rhombohedral CdSnS2 [#166] by r2SCAN meta-GGA → theoretical band gap 0.5 eV
vacancy-ordered double perovskite K2PdCl6 [Fm-3m] by r2SCAN+rVV10 → theoretical band gap 1.2 eV
tetragonal HgZnBe2Te4 [#82] by HSE06 hybrid DFT → theoretical band gap 2.1 eV
cubic Na3SbTe3 [#198] by HSE06 hybrid DFT → theoretical band gap 2.1 eV
monoclinic NiCr2Se2S2 [#12] by r2SCAN+rVV10 → theoretical band gap 0.5 eV
trigonal Tl2WMoO8 [#143] by DD-r2SCANH with spin-orbit coupling → theoretical band gap 5.3 eV
orthorhombic RbBaP [#62] by HSE06 hybrid DFT → theoretical band gap 1.9 eV
orthorhombic V2O5 [#63] by HSE06 hybrid DFT → theoretical band gap 0.9 eV; vs measured: V2O5 (orthorhombic layered (Pmmn)): optical gap 2.38 eV (optical reflectance)